First-principles data

At the DFT (r2SCAN) level, AlCuGeS₄ in I4̄, No. 82 shows a frequency of the most intense IR-active phonon of 429 1/cm, an integrated IR intensity (strongest peak) of 843 km/mol, an IR intensity summed over all modes of 2260 km/mol and an ω_LO,max of 468 1/cm.

According to hybrid DFT (HSE06), Ga₂ZnO₄ spinel has an ε_∞ of 3.65, an index of refraction of 1.91, a Δn of 0.000, a normal-incidence reflectance below the band gap of 0.098 and a high-frequency polarizability α_∞ of 8.08 Å³ per formula unit. Experiment gives it an electronic permittivity of 3.78 (single crystal, infrared ellipsometry) and a refractive index of 2.074 (spinel, single crystal, at 300 nm, ellipsometry).

At the r2SCAN with spin–orbit coupling level, Cu2InBSe4 in I-4 (remark: The undoped crystal's own electrons and holes change the coefficient by 10 μV/K or more up to 10¹⁸ per cm³ at 900 K, and the second set's often at heavier doping and lower temperature too. Those values hang on the gap, and on giving electrons and holes the same relaxation time. r2SCAN usually makes a gap too narrow. HSE06 gives these bands a gap of 1.63 eV) shows a number density of carriers of each sign without doping at 600 K of 4.5e+15 cm^-3 and a number density of carriers of each sign without doping at 900 K of 1.9e+17 cm^-3.

According to r2SCAN with spin–orbit coupling, Bi₂Ca₂Sr₂Se in I4/mmm, No. 139 (remark: The undoped crystal's own electrons and holes change the coefficient by 10 μV/K or more up to 10¹⁸ per cm³ at 900 K, and the second set's often at heavier doping and lower temperature too. Those values hang on the gap, and on giving electrons and holes the same relaxation time. r2SCAN usually makes a gap too narrow. HSE06 gives these bands a gap of 0.48 eV) has a number density of carriers of each sign without doping at 300 K of 4e+13 cm^-3, a number density of carriers of each sign without doping at 600 K of 5.1e+16 cm^-3 and a number density of carriers of each sign without doping at 900 K of 8.7e+17 cm^-3.

According to DFT (r2SCAN), KC₃O₅N₄H in P1̄, No. 2 (remark: without LO-TO splitting) has a highest Γ-point phonon frequency of 3246 1/cm.

According to DFT (r2SCAN), ordered ZnSn₀.₅Ge₀.₅P₂ in I4̄, No. 82 has a largest linear electro-optic coefficient of 2.92 pm/V, a maximum electro-optic figure of merit n³r of 101 pm/V and a largest electro-optic n³r normalised to the permittivity along the field of 8.00 pm/V.

According to r2SCAN+rVV10, Pd₃K₂Se₄ in Fddd, No. 70 (T/K = 300) has a force from third-order IFCs as % of that from second-order IFCs at classical thermal displacements of 23, a 100 × τ_4ph⁻¹/τ_total⁻¹ for heat-carrying modes of 15 and a tunnelling contribution as a percentage of thermal conductivity of 11.

At the DFT (r2SCAN) level, hexagonal InNi₃ (T/K = 300) (remark: metallic, and in good metals electrons carry most of the heat; the lattice part leaves out scattering by electrons, so may be too high) shows a lattice thermal conductivity along the a axis of 4.2 W/(m·K), a lattice thermal conductivity κ_l in the b direction of 4.2 W/(m·K) and a κ_lat (c axis) of 6.8 W/(m·K).